DFT results

Sc2YS in R-3m, no. 166; HSE06; volume per atom 24.0 Å³/atom
InAl2 in P-3m1, no. 164, (0001) biaxial strain, ε = -3%; GGA-PBEsol; volume per atom 18.9 Å³/atom
HfGeO4 in Cmmm, -1.2% biaxial strain in the (100) plane; WC; volume per atom 10.9 Å³/atom [experiment: unstrained HfGeO4 (I41/a): volume = 10.34 Å³/atom (diffraction)]
Ca2Rh3Zn in R-3m, no. 166; r²SCAN; volume per atom 17.7 Å³/atom
NiZn3 in I4/mmm, no. 139; r²SCAN; volume per atom 12.6 Å³/atom
silicon monosulfide in Cmc21, no. 36, uniaxial strain ε = +0.75% along [100]; HSE06+D3(BJ); volume per atom 21.4 Å³/atom
TiTaMoIr in F-43m; r²SCAN; volume per atom 15.7 Å³/atom
K4TaNb3N8 in P-4; GGA-PBEsol; volume per atom 18.1 Å³/atom
Ba2LiAg3Sn4 in P-4m2; SCAN; volume per atom 26.3 Å³/atom
SnPd2SbBi2 in Cm, no. 8; PET-MAD-S 1.6 (machine-learned potential) (remark: doubtful: it relaxed to a cell whose proportions differ from the given one's by over 8%); volume per atom 25.7 Å³/atom
TaNbW2Ru4Co8 in I4mm, no. 107; GGA-PBEsol; volume per atom 12.3 Å³/atom
Au6In5 in C2/m, no. 12; r²SCAN; volume per atom 21.2 Å³/atom